1. Ti₂Sn [No. 194]: r2SCAN mean atomic volume 18.2 Å3/atom; vs measured: volume 17.81 Å³/atom (diffraction)
2. YCoIn5 [P4/mmm]: r2SCAN density 7.79 g/cm³, energy relative to the most stable decomposition products 1 meV/atom, E_coh 3.28 eV/atom, total density of states (TDOS) at EF 0.32 per eV per atom
3. LiMg₃GaO₅ [No. 8]: HSE06 mean atomic volume 9.0 Å3/atom
4. ErGa₃ [No. 221]: r2SCAN, at 300 K with vibrations vibrationally corrected r²SCAN volume at 300 K 18.88 Å3/atom; vs measured: volume 18.67 Å³/atom (diffraction)
5. Cu3Au-type MgPt₃: r2SCAN r2SCAN plasma frequency 6.68 eV, electrical resistivity of a square nanowire 8 nm wide at 300 K (r2SCAN) 21.2 micro-ohm cm, Ziman resistivity ρe-ph at T = 77 K (r²SCAN) 2.49 micro-ohm cm, relative temperature coefficient of the electron-phonon resistivity, d(ln ρ)/dT, at 300 K 0.35 % per K, Drude relaxation time at 300 K (r2SCAN) 8.4 fs, ρ_max/ρ_min over crystal directions in r2SCAN 1
6. Sc₄Se₅ [No. 87]: r2SCAN, for the best-conducting or the mean polarisation energy of the lowest-lying plasmon mode for the most conducting or the mean polarization 1.49 eV
7. TmAg₂Zn [No. 225]: r2SCAN ΔEf -0.24 eV/atom
8. Ca2TiSiO6 [Fm-3m]: r2SCAN computed Eg 2.88 eV